Calculations on Hf2NbO6Br in #1 with r2SCAN+rVV10 yield a crystal density of 6.80 g/cc, a formation energy with respect to competing phases of 88 meV/atom and an E_coh of 7.05 eV/atom. Calculations on Tl3OI in #221 with r2SCAN+rVV10 yield a crystal density of 8.64 g/cc, a formation energy with respect to competing phases of 237 meV/atom, an E_coh of 2.74 eV/atom and an electronic density of states at the Fermi level N(EF) of 0.23 per eV per atom. With r2SCAN+rVV10, we obtain for GdBe2 in #227 a maximum local magnetic moment of 7.15 μ_B, a μ_0M_s of 0.00 T, an absolute DOS spin polarization at EF of 0.0 % and an energy by which FM order is favored over the best competing order of -63 meV per magnetic atom. With hybrid DFT (HSE06), we obtain for Li2SrP4O12 in C2 an enthalpy of formation of -2.47 eV/atom. Calculations on Sr3YV2O8 in #8 with DFT (r2SCAN) (remark: the magnetic order is undecided) yield a net spin moment of 0.00 Bohr magnetons per atom. Calculations on LiCa2MnH6 in #225 with DFT-PBE yield a net spin moment of 0.00 Bohr magnetons per atom. Calculations on ZnNi2Co2O5 in #71 with r2SCAN+U yield a crystal density of 6.67 g/cc and a formation energy with respect to competing phases of 27 meV/atom. Calculations on AgIr(PO4)2 in #12 with DFT (r2SCAN) yield a crystal density of 5.41 g/cc, a formation energy with respect to competing phases of 24 meV/atom, an E_coh of 4.86 eV/atom and an electronic density of states at the Fermi level N(EF) of 0.23 per eV per atom. Measurements on Cs2LiVS4 (Fddd) find a volume of 29.98 Å³/atom (diffraction). With DFT-PBE, we obtain for Cs2LiVS4 in Fddd a volume of 31.9 Å³/atom. Calculations on CuMnGaSe3 in #8 with DFT (r2SCAN) yield a net spin moment of 0.00 Bohr magnetons per atom. Experiment gives Fe3GeTe2 (P63/mmc) an ordered moment of 1.625 μB (for Fe, saturation moment per Fe at 0 K) and a saturation moment per atom of 0.7391 μB (2 K, vibrating-sample magnetometry). With DFT-PBE, we obtain for FGT in #194 a maximum local magnetic moment of 2.45 μ_B, a μ_0M_s of 0.60 T, an absolute DOS spin polarization at EF of 30 % and an energy by which FM order is favored over the best competing order of 1 meV per magnetic atom. Calculations on NiIrO3 in P-1 with r2SCAN+U yield a crystal density of 9.53 g/cc and a formation energy with respect to competing phases of 134 meV/atom. Calculations on MoOs3 in #194 with the RPA on formation and cohesion (on PBEsol's orbitals) yield a RPA atomization energy per atom of 7.73 eV/atom and a formation energy E_f at the RPA level of -0.06 eV/atom. Experiment gives LiBO2 (monoclinic, P21/c) a formation enthalpy of -1019.2 kJ/mol (298 K). Calculations on lithium metaborate in #115 with hybrid DFT (HSE06) yield an enthalpy of formation of -2.32 eV/atom. Calculations on lithium beryllium phosphate in #33 with GW (G₀W₀@r2SCAN) yield a calculated energy gap of 10.18 eV. Calculations on SiBr2Cl in #12 with r2SCAN+D4 yield a crystal density of 2.84 g/cc and a formation energy with respect to competing phases of 14 meV/atom. With r2SCAN+rVV10, we obtain for EuBeSiO4 in #173 an enthalpy of formation of -3.19 eV/atom. Calculations on K2CoFe2O6 in #21 with r2SCAN+U yield a crystal density of 3.04 g/cc. With DFT (r2SCAN), we obtain for EuGeSbO6 in P312 (remark: the magnetic order is undecided) a maximum local magnetic moment of 5.97 μ_B, a μ_0M_s of 0.62 T and an energy by which FM order is favored over the best competing order of 1 meV per magnetic atom. Calculations on Gd2Pb in #194 with DFT-PBE yield a crystal density of 9.74 g/cc, a formation energy with respect to competing phases of 27 meV/atom, an E_coh of 3.90 eV/atom and an electronic density of states at the Fermi level N(EF) of 1.00 per eV per atom. With r2SCAN+U, we obtain for NaNdVO4 in #113 (remark: 4f moments left out) a maximum local magnetic moment of 0.69 μ_B, a μ_0M_s of 0.00 T and an energy by which FM order is favored over the best competing order of -53.5 meV per magnetic atom. Calculations on BaMgS2 in #19 with hybrid DFT (HSE06) yield a calculated direct band gap of 4.24 eV. Calculations on BaTi2Rh4Ge2 in #123 with DFT (r2SCAN) yield a net spin moment of 0.00 Bohr magnetons per atom. With DFT-PBE, we obtain for V5Re2B8 in #71 a bulk modulus K of 304 GPa. Calculations on Cs2MnGaH6 in P-3m1 with hybrid DFT (HSE06) yield a calculated energy gap of 2.99 eV. Calculations on RbPN2 in #166 with DFT-PBE yield a crystal density of 5.11 g/cc, a formation energy with respect to competing phases of 767 meV/atom and an E_coh of 3.42 eV/atom. Calculations on LaRh2Zn2 in #129 with DFT (r2SCAN) yield a net spin moment of 0.00 Bohr magnetons per atom. With DFT (r2SCAN), we obtain for V2Mn4BeB2 in #140 an enthalpy of formation of -0.30 eV/atom. Calculations on NaCoCrF6 in Pc with DFT-PBE yield a maximum local magnetic moment of 2.54 μ_B, a μ_0M_s of 0.00 T and an energy by which FM order is favored over the best competing order of -20.5 meV per magnetic atom. Calculations on Ti4NbOs2Cu in #123 with DFT (r2SCAN) yield a crystal density of 10.01 g/cc, a formation energy with respect to competing phases of 58 meV/atom, an E_coh of 6.05 eV/atom and an electronic density of states at the Fermi level N(EF) of 0.87 per eV per atom. Calculations on TlIn3S5 in #12 with hybrid DFT (HSE06) yield a calculated direct band gap of 2.68 eV, a crystal density of 5.33 g/cc and a formation energy with respect to competing phases of -3 meV/atom. As measured, BaSiF6 (rhombohedral, R-3m) has a density of 4.29 g/cm³. With DFT (r2SCAN), we obtain for barium fluorosilicate in #148 a crystal density of 4.47 g/cc, a formation energy with respect to competing phases of -159 meV/atom and an E_coh of 5.34 eV/atom.